Calculated properties

Sn4SSe3 [Pm, No. 6] / GW (G0W0 from PBEsol) / theoretical direct band gap 1.029 eV; vs measured: Sn4SSe3 (alloy, Pnma): band gap = 0.94 eV (300 K)
AgHF2 [R-3m, No. 166], at a pressure of 8 GPa / HSE06@PBE / theoretical direct band gap 3.692 eV
SnSi2O6 [C2, No. 5], +3% axial strain in the [100] direction / PBEsol+D3 / theoretical direct band gap 3.329 eV
LaTa3O9 [C2/m, No. 12] / DFT (r2SCAN) / theoretical direct band gap 2.970 eV
CdSiN2 [R3m], on the lattice of ZnSiN2 / PBE+D4 / theoretical direct band gap 0.312 eV
MgO [Fm-3m], +3% uniaxial strain along [111], other dimensions held / DFT (PBE) / theoretical direct band gap 4.127 eV; vs measured: unstrained MgO (magnesia, Fm-3m): band gap = 7.8 eV
2H-WSe2, -3.6% axial strain in the [0001] direction / GW (G0W0 from PBE) (remark: doubtful) / theoretical direct band gap 2.916 eV; vs measured: unstrained WSe2 (2H, P63/mmc): smallest direct gap = 1.78 eV (single crystal, 117 K, A exciton series limit, n = 2 to 5, thickness above 200 nm, exciton absorption series)
SiGe [Cm, No. 8] / revPBE / theoretical direct band gap 1.072 eV
chalcopyrite BeSiN2, ε = +1.6% along [001], all other strain components zero / HSE06@PBE / theoretical direct band gap 4.964 eV
SnGeSi2O8 [Pm], -1% biaxial strain in the (001) plane / DFT (PBE) / theoretical direct band gap 2.305 eV
Pb3ZrTi2O9 [P4mm, No. 99] / DFT (PBE) / theoretical direct band gap 1.918 eV
Ga4N3Cl3, freestanding sheet / HSE06@PBE / theoretical direct band gap 3.927 eV
Ba2LaTaO6 [Pmm2, No. 25] / DFT (PBEsol) / theoretical direct band gap 3.229 eV
NaLiCrO4 [Cmcm], +4.5% shear strain between [001] and [100] / hybrid DFT (HSE06) / theoretical direct band gap 4.028 eV
Zn3In2Si3N8 [Pm, No. 6] / DFT-LDA / theoretical direct band gap 0.778 eV
ScYO3 [P3m1, No. 156] / HSEsol / theoretical direct band gap 5.850 eV